Calculated properties

Crystal; Symmetry; System; expt.; Functional; Remark; V/N [A^3/atom]
Pt6CaB2; No. 191; at 3 GPa; -; DFT-HSE06; -; 16.0
Sn3SSeTe; C2/m; C2 order with 57% unlike pairs; -; DFT-PBEsol; doubtful: it relaxed to a cell whose proportions differ from the given one's by over 8%; 26.9
AgRu; Pm-3m; -; -; PET-OMat-S (machine-learned potential); -; 15.7
ZrTiSnSe6; P3m1; -; -; rev-vdW-DF2; -; 24.4
Nb2V3Mo; R-3m; -; -; mBEEF; -; 15.4
ZrCuP2; No. 129; at 6 GPa; -; DFT-PBEsol; -; 14.1
CdRhSr2N; No. 123; +1% uniaxial strain along [001]; -; DFT (LDA); -; 21.4
Sn2Ru3Nb2; No. 160; -; -; DFT-HSE06; -; 17.2
MnCo2Al; Fm-3m; +0.75% biaxial strain in the (001) plane; -; PET-OMat-S (machine-learned potential); -; 11.6
Sn4PbS2Te3; No. 139; -; -; PET-MAD-S 1.6 (machine-learned potential); -; 30.3
Sn2Hg4S3Te3; No. 156; -; -; PET-MAD-S 1.6 (machine-learned potential); -; 25.7
beta-gallium(II) sulfide; -; +1.5% uniaxial strain along [11-20]; unstrained GaS (P63/mmc): volume = 21.57 Å³/atom (diffraction); r²SCAN+D3(BJ); -; 21.6